Simulation summary

He1 N16 Ni48 [P312, #149], no spin by DFT (r2SCAN) → formation enthalpy 0.1 eV per atom
NbSi (niobium silicide) [Cmcm, #63], (1 1 2) face by DFT (r2SCAN) → work function φ 4.1 eV
CaY$_{2}$S$_{4}$ (calcium yttrium sulfide) [Pnma, #62], (1 0 1) face by DFT (r2SCAN) → surface formation energy 0.7 J/m²
HfZr$_{5}$N$_{5}$ (hafnium zirconium nitride) [C2/m, #12], pH: 1 by a Pourbaix diagram (r2SCAN, with tabulated energies of ions and oxides) → energy above the Pourbaix hull at pH = 1 and E = 0.3 V 2.44 eV per atom, fraction of atoms, not counting oxygen and hydrogen, that pass into solution or the gas phase at pH 1 and a potential of 0.3 V 46 %, volume ratio of oxygen-containing solid products to the parent phase at pH 1 and 0.3 V 1.5